Computed values

GLLB-SC predicts that SnRbCsF6 [P3m1, no. 156] (+2% biaxial strain in the (10-10) plane) has an electron effective mass of 0.96 m₀.
LDA predicts that AlScLu2O6 [P-6m2, no. 187] has an electron effective mass of 0.81 m₀.
WC predicts that Ti2LuNaO6 [Amm2, no. 38] (at 5 GPa) (remark: doubtful: the k-points may have missed a band edge, or a crossing of bands) has an electron effective mass of 1.13 m₀.
r2SCAN+D3(BJ) predicts that Sn2S3Se [Pmc2_1, no. 26] (+2.4% uniaxial strain along [010]) has an electron effective mass of 0.34 m₀.
LDA predicts that 2H-Si has an electron effective mass of 0.27 m₀. Experimentally, Si (Fd-3m) has an electron mass of 0.26 mₑ (a conductivity mass).
LDA gives Ga3PAs2 [Imm2] an electron effective mass of 0.05 m₀.
r2SCAN+D4 predicts that In4Se3S [P3m1, no. 156] has an electron effective mass of 0.12 m₀.
PBE+D3(BJ) predicts that MoWS2Se2 [Pm, no. 6] (remark: doubtful) has an electron effective mass of 0.55 m₀.